- Sr6SeTe5 (space group C2/m): PBEsol E_f -1.8 eV per atom
- Cs2OsO2F4 (space group C2/m), -1.2% uniaxial strain along [001]: r²SCAN computed lowest direct bandgap 1.654 eV
- Heusler HfPd2Sn (space group Fm-3m), +1.6% biaxial strain in the (001) plane, other dimensions held: PBEsol electronic density of states near the Fermi level (within about 0.2 eV) 0.413 states/eV per atom, average v_F 5.218 10⁵ m/s, strain-induced change in total energy 8.717 meV per atom, ⟨σ_∥⟩ (tension positive) 4.830 GPa
- Ru5Ge (space group P2/m): PBEsol (remark: doubtful: it relaxed to a cell whose proportions differ from the given one's by over 8%) lowest ω_opt(Γ) (< 0 if imaginary) 62.43 1/cm
- InGaP2O8 (space group C2): BEEF-vdW electron effective mass 0.63 m_e
- fluorite-type chromium(IV) oxide (space group Fm-3m): PBEsol+U+SOC highest spin moment of any atom 2.389 Bohr magnetons, largest single-atom μ_orb (magnitude) 0.034 Bohr magnetons
- MoWN4 (space group Pmm2): r2SCAN+rVV10+SOC E_mix (ref. MoN2 and WN2, both P-6m2) -1.783 meV per atom
- AgCuSn (space group P-6m2): SevenNet-0 (machine-learned potential) mean atomic volume 19 Å3/atom
- MoPd3 (space group R-3m), +4.5% shear strain between [1-100] and [11-20]: SevenNet-l3i5 (machine-learned potential) (remark: without LO-TO splitting) highest Γ-point phonon frequency 225 1/cm
- Li5PSe (space group P4/mmm): HSE06 (remark: doubtful: it includes the strain energy of another functional's geometry) E_f -1.0 eV per atom
- In2Al2PBi3 (space group P-4m2): PET-OMAD-S (machine-learned potential) E_f 0.0 eV per atom
- SrCaTe2 (space group P4/mmm): r²SCAN a-axis length 4.640 angstrom, cell length c 6.561 angstrom, mass density 4.501 g cm⁻³, mean nearest-neighbour distance 3.280 angstrom, shortest Ca nearest-neighbor distance 3.280 angstrom
- Sc2SnGeO7 (space group Cm): RS-DDH computed lowest direct bandgap 6.446 eV
- RbCuS (space group I4/mmm), started as I-4m2: r²SCAN E_f -0.8 eV per atom
- stannic fluoride (space group I-43m), at 6 GPa: PBEsol+D3(BJ) (remark: without LO-TO splitting) highest Γ-point phonon frequency 598 1/cm
- BaPtBiO6 (space group P312), +1% uniaxial strain along [11-20]: PBEsol computed bandgap energy 0.0 eV
- CsRbHOCl (space group P1), -0.75% biaxial strain in the (001) plane: PBEsol (remark: without LO-TO splitting) highest Γ-point phonon frequency 3641 1/cm
- Li3O (space group P-31m): r2SCAN+SOC electronic density of states near the Fermi level (within about 0.2 eV) 0.103 states/eV per atom
- Pt2AgB (space group P-3m1): mBEEF mean atomic volume 14 Å3/atom
- Ti8Pd (space group I4/mmm): PET-MAD-S 1.6 (machine-learned potential) mean atomic volume 17 Å3/atom
- Ti5MoAl2C4 (space group P-3m1): r²SCAN electronic density of states near the Fermi level (within about 0.4 eV) 0.330 states/eV per atom
- CdGa2SiO6 (space group R3): DD-RSH-CAM computed bandgap energy 5.7 eV
- InSeO3F (space group P21/m): r²SCAN reciprocal of the direction-averaged inverse hole effective mass 1.525 m_e
- Cu2PS4 (space group I-42m): WC E_f -0.3 eV per atom
- ScSbNi2O6 (space group R3), -1% biaxial strain in the (11-20) plane: HSE06 (remark: not the ground state) a-axis length 5.139 angstrom, cell length c 13.89 angstrom, mass density 5.904 g cm⁻³, mean nearest-neighbour distance 1.995 angstrom, minimum distance from Ni to its nearest neighbors 2.025 angstrom, maximum distance from Ni to its first-shell neighbors 2.146 angstrom; vs experiment: unstrained ScSbNi2O6 (R3): a = 5.164, c = 14.001 Å (100 K, neutron powder diffraction)
- La2PdCu (space group Fm-3m): HSE06 E_f -0.5 eV per atom
- LuSeO3F (space group P21/m): HSE06 ω_max(Γ) of the simulation cell 897.5 1/cm
- Be2Zn3CdSe2Te4 (space group C2), +2% uniaxial strain along [100], other dimensions held: PET-OMat-S (machine-learned potential) (remark: without LO-TO splitting) highest Γ-point phonon frequency 440 1/cm
- Ba2Mg (space group I4/mmm), on the lattice of Ba2Al: r²SCAN (remark: without LO-TO splitting) highest Γ-point phonon frequency 176 1/cm
- Tl2Au2Se3S (space group Amm2), +1.2% uniaxial strain along [010]: revTPSS electronic density of states near the Fermi level (within about 0.2 eV) 0.065 states/eV per atom
- CuZr2N (space group R-3m): PET-OMat-S (machine-learned potential) mean atomic volume 15 Å3/atom
- TiNbMoPt (space group F-43m), on the lattice of TiNbMoCo: HSE06 computed bandgap energy 0.0 eV